compound & space group & case & functional & result & experiment \\
\hline
In$_2$NiO$_6$Sn & P-6m2 & +3.6% biaxial strain in the (0001) plane, other dimensions held & LAK & calculated band-gap energy 0.00 eV & - \\
HfVMn & Imma & +1% uniaxial strain along [001] & WC & average volume per atom 14.8 Å^3/atom & - \\
rock-salt LaS & - & - & r²SCAN & D(E) averaged from about 0.2 eV below to about 0.2 eV above E$_F$ 0.554 states/eV per atom; average v$_F$ 7.229 10⁵ m/s; shear modulus (VRH average) 42.29 GPa; Young's modulus (Voigt–Reuss–Hill average) 108.7 GPa; single-crystal elastic constant C11 201.5 GPa; single-crystal elastic constant C12 25.36 GPa & - \\
simple cubic As & - & - & GGA-PBEsol & average volume per atom 19.6 Å^3/atom & As (R-3m): volume 21.53 Å³/atom (diffraction) \\
O$_6$PdV$_2$ & R3 & - & PBE+U & highest spin moment of any atom 1.140 μB & - \\
Ge$_3$N$_4$ & I-43d & -1.5% biaxial strain in the (110) plane & GGA-PBE & calculated band-gap energy 1.76 eV & - \\
Cl$_6$Cs$_4$Pb & R-3c & -0.8% biaxial strain in the (11-20) plane & GGA-PBE & cell length a 13.41 Å; c 16.68 Å; density 3.622 g cm⁻³; mean distance to the closest neighbouring atom 3.152 Å; minimum distance from Pb to its nearest neighbors 2.919 Å; largest Pb–ligand distance in the first coordination shell 2.925 Å & unstrained Cl6Cs4Pb (R-3c): a = 13.182, c = 16.641 Å \\
Mg3ZnO4 & Imm2 & -1% uniaxial strain along [100] & GGA-PBE & largest Mg–ligand distance in the first coordination shell 2.159 Å; mean transverse normal strain 0.376 % & - \\